DFT results

TiMoN2 in R-3m
functional: PET-OMat-S (machine-learned potential)
bulk modulus K: 313 GPa

inverse perovskite Yb3SnO
functional: GGA-PBE
bulk modulus K: 62 GPa

antifluorite diiridium phosphide
functional: GGA-PBEsol
bulk modulus K: 308 GPa
expt.: bulk modulus 306 GPa (cubic anti-fluorite (CaF2-type), 300 K, synchrotron powder XRD in diamond anvil cell)

Nb2HfSi6 in C222
functional: PET-OMat-S (machine-learned potential)
bulk modulus K: 160 GPa

CoTiAl2 in R3m
functional: PET-OMat-S (machine-learned potential)
bulk modulus K: 105 GPa

SnC (tin monocarbide) in Fm-3m
functional: PET-OMAD-S (machine-learned potential)
bulk modulus K: 153 GPa

B1 aluminium nitride, same cell size and shape as TiN
functional: MACE-MPA-0 (machine-learned potential)
bulk modulus K: 140 GPa
expt.: unstrained AlN (Fm-3m): bulk modulus 295 GPa (powder, diamond anvil cell equation of state)

L12 MnZn3 in Pm-3m, on the lattice of TiZn3
functional: GGA-PBEsol
bulk modulus K: 62 GPa